First-principles data

According to PBEsol, 4H-silicon carbide (-1% [0001] uniaxial strain) has an εs of 11. As measured, unstrained SiC (4H, P63mc) has a static permittivity of 9.7 (300 K).

According to PBE, Cs2FI (R-3m, no. 166) (at p = 6 GPa) has an εs of 6.

At the PBE level, B1 silver chloride (+3% biaxial (110) strain at constant perpendicular cell length) shows an εs of 28. When unstrained AgCl (Fm-3m) is measured, the static permittivity is 11.2 (298 K, at 1 MHz).

According to PBEsol, cesium peroxide (CsO) (Immm, no. 71) ((100)-plane biaxial strain: +1%) has an εs of 8.

According to PBEsol, Mg3SeTe2 (P3m1, no. 156) has an εs of 8.

According to PBE, layered hexagonal AlN (P63/mmc) (remark: doubtful) has an εs of 29. In the lab, AlN (hexagonal, P63mc) shows a static permittivity of 9.1.

According to PBEsol, Li2TaNbO6 (R3, no. 146) (at p = 2 GPa) has an εs of 39.

At the PBE+D3(BJ) level, InGaS2 (P-3m1, no. 164) (remark: doubtful) shows an εs of 9.

According to r2SCAN, LiOH (R3m) has an εs of 7.

At the r2SCAN level, SiO2 (P3121) (+1.2% biaxial strain in the (0001) plane) shows an εs of 4. In the lab, unstrained SiO2 (quartz, P3121) shows a static permittivity of 4.34 (single crystal, 290 to 295 K, at 30 MHz).

At the PBE level, Ba3ZrSn2O9 (P4/mmm, no. 123) ((001)-plane biaxial strain: -1.2%) shows an εs of 30.

According to PBEsol, magnesium phosphide (Mg3P2) (P-3m1, no. 164) ((0001)-plane biaxial strain: +1%) has an εs of 22.

At the PBEsol level, KAlTe2 (I4/mcm) (+2% biaxial strain in the (001) plane, other dimensions held) shows an εs of 10.

According to PBEsol, tin carbide (SnC) (P63mc, no. 186) (remark: doubtful) has an εs of 14.

According to r2SCAN, rock-salt lithium chloride (Fm-3m, no. 225) ((001)-plane biaxial strain: +2%) has an εs of 16. Experiment gives unstrained LiCl (Fm-3m) a static permittivity of 11.05 (static).

According to PBEsol, tetragonal lead titanate (P4mm, no. 99) (+3.6% biaxial (100) strain at constant perpendicular cell length) has an εs of 96. Experiment gives unstrained PbTiO3 (perovskite, P4mm) a static permittivity of 200 (approximate value).

According to PBEsol, Mg2LaTe3F (P-6m2) (+0.8% biaxial strain in the (0001) plane) has an εs of 20.

According to PBEsol, CaZn2P2 (P-3m1, no. 164) ((11-20)-plane biaxial strain: +1.5%) (remark: doubtful) has an εs of 20.

According to PBEsol, AlIn3P4 (P-43m, no. 215) (+2% strain along the [110] axis, no transverse cell relaxation) (remark: doubtful) has an εs of 13.

According to PBEsol, wolframite-type indium tantalate has an εs of 18.

According to r2SCAN, cubic aluminum phosphide has an εs of 9. As measured, AlP (F-43m) has a static permittivity of 9.8 (zincblende).

At the PBEsol level, CsAuTe (Pmma) (-2.4% biaxial strain in the (001) plane) (remark: doubtful) shows an εs of 10.

According to PBE, cubic double perovskite Sr2AlSbO6 has an εs of 21.

At the r2SCAN level, cubic RbCdF3 (Pm-3m) shows an εs of 12.

At the PBEsol level, α-lithium nitride (+1% biaxial (0001) strain at constant perpendicular cell length) (remark: doubtful) shows an εs of 11. As measured, unstrained Li3N (P6/mmm) has a static permittivity of 10.5 (in the basal plane, infrared reflectivity).

At the PBEsol level, hafnium germanate (HfGeO4) (I-4m2, no. 119) shows an εs of 12.

At the PBEsol level, zinc oxide (ZnO) (F-43m, no. 216) (remark: doubtful) shows an εs of 11. In the lab, ZnO (wurtzite, P63mc) shows a static permittivity of 8.5 (298 K).

At the PBEsol level, 4H-zinc sulfide (P63mc, no. 186) shows an εs of 9. When ZnS (phase not stated) is measured, the static permittivity is 8.37 (298 K, at 10 kHz).

According to RPBE, rhombohedral barium titanate (-1.5% [0001] uniaxial strain) has an εs of 30. As measured, unstrained BaTiO3 (trigonal, R3m) has a static permittivity of 500 (173 to 203 K, approximate, below 1e8 Hz).

At the PBE level, Al3P2As (P3m1) shows an εs of 11.

According to PBEsol, wurtzite MgO (P63mc) has an εs of 6. In experiments on MgO (Fm-3m), the static permittivity is 9.64 (295 K, from oscillator fit to reflectance, infrared reflectance).

At the PBE level, Zn2STe (P-4m2) (-3% biaxial strain in the (001) plane, other dimensions held) (remark: doubtful) shows an εs of 10.